Computed values

- 1T-SnS₂, 2D form, 2 layers: PBE+D3(BJ) cleaving energy 0.33 J m-2
- Cs₃Rb₂Ca₂As₃ (#44): AM05 formation enthalpy -0.65 eV/atom
- AsP₃Nb₄O₁₆ (#1): SevenNet-0 (machine-learned potential) average volume per atom 13.9 Å³ per atom
- TaSi₅C₆ (#156), neutral Si_{Ta}, 48-atom cell: vdW-DF2 electronic DOS in a window of about ±0.4 eV centered on the Fermi energy 0.118 states/eV per atom
- GeBrI (#156): HSE06@PBE calculated E_gap 2.83 eV
- Pt₂SSe₃ (#8), neutral S_{Pt} (next to 2 S and 4 Se), 36-atom cell: PBE+D3(BJ) average outward relaxation of the first-neighbor shell around the defect 0.134 Å, maximum atomic displacement in the host lattice 0.511 Å
- CoIrCl6 (C2), sheet, 1 layer: HSE calculated E_gap 2.59 eV
- PtAs₂ (#205), Ir_{Pt}, 1 in 8: GGA-PBEsol (remark: doubtful) ΔE_sub 0.46 eV
- (112̄0) WC-type VN surface (#187), 8.1 Å film: DFT-LDA electronic DOS in a window of about ±0.2 eV centered on the Fermi energy 0.604 states/eV per atom
- Sb2Te3 (Immm), (010) surface, 12.5 Å film: DFT-LDA calculated E_gap 0.00 eV; vs experiment: bulk Sb2Te3 (R-3m): band gap = 0.28 eV
- Pt3Pd2 (C2/m), (100) surface, 12.0 Å film: WC (remark: doubtful: it includes the strain energy of another functional's geometry) γ_surf 1.85 J m-2
- Mo₂GaC MAX phase, neutral v_{Ga}, 32-atom cell, from the pure elements: r²SCAN defect formation energy 1.88 eV